Computed values

[DFT (PBEsol)] trigonal MgCd2Zn3O6 (No. 156): cell volume per atom = 13.1 Å³/atom
[PET-OMat-S (machine-learned potential)] tetragonal Be2TeO (No. 115): cell volume per atom = 13.6 Å³/atom
[MACE-MPA-0 (machine-learned potential)] tetragonal Pt2Al (No. 139): cell volume per atom = 14.9 Å³/atom
[DFT (PBEsol)] Zn4STe3 (P3m1): cell volume per atom = 25.7 Å³/atom
[r2SCAN meta-GGA] orthorhombic AlNbO4 (No. 65): cell volume per atom = 10.3 Å³/atom
[DFT (PBEsol)] tetragonal FePt2Ni (No. 123): cell volume per atom = 13.2 Å³/atom
[DFT-LDA] CdI2-type HfTe2, under 1.5 GPa pressure: cell volume per atom = 26.6 Å³/atom
[DFT (PBEsol)] hexagonal ScPt2Ga (No. 194): cell volume per atom = 16.8 Å³/atom
[OFR2] orthorhombic NbTaW2Si2 (No. 42): cell volume per atom = 15.1 Å³/atom
[DFT (PBEsol)] CaZn2P2 (P-3m1), +4.5% uniaxial strain along [11-20]: cell volume per atom = 19.0 Å³/atom; vs measured: unstrained CaZn2P2 (P-3m1): volume = 19.31 Å³/atom (diffraction)
[MACE-MPA-0 (machine-learned potential)] orthorhombic CuPS (No. 31): cell volume per atom = 16.4 Å³/atom
[DFT (PBEsol)] hexagonal C40 TiSi2: cell volume per atom = 13.8 Å³/atom; vs measured: TiSi2 (Fddd): volume = 14.14 Å³/atom (diffraction)
[r2SCAN meta-GGA] orthorhombic HfZrPt2Ga4 (No. 38): cell volume per atom = 16.7 Å³/atom
[N12] rhombohedral In3Ga2P4Sb (No. 160), (0001) in-plane biaxial strain of +0.8%: cell volume per atom = 24.9 Å³/atom
[WC] monoclinic ordered Cd0.5Zn0.5Se (No. 8): cell volume per atom = 25.5 Å³/atom
[DFT (PBEsol)] monoclinic Ca3Zr2TiN6 (No. 12): cell volume per atom = 12.4 Å³/atom
[PET-OMAD-S+D3(BJ) (machine-learned potential)] Ga5P4As (I-4m2): cell volume per atom = 20.0 Å³/atom
[PET-OMat-S (machine-learned potential)] monoclinic Ag3BiS2Te2 (No. 5): cell volume per atom = 29.8 Å³/atom
[DFT-LDA] In2HfN2 (R-3m): cell volume per atom = 16.5 Å³/atom
[r2SCAN meta-GGA] Na2Ta2SeS3 (P3m1): cell volume per atom = 18.3 Å³/atom
[DFT (PBEsol)] orthorhombic V2Pt3Pd (No. 25): cell volume per atom = 14.1 Å³/atom
[PET-OMat-S (machine-learned potential)] trigonal InAlPAs (No. 156): cell volume per atom = 24.9 Å³/atom
[BEEF-vdW] orthorhombic HfTiCN (No. 31): cell volume per atom = 11.7 Å³/atom
[PET-OMat-S (machine-learned potential)] triclinic In2Bi3SbTe2 (No. 1): cell volume per atom = 34.2 Å³/atom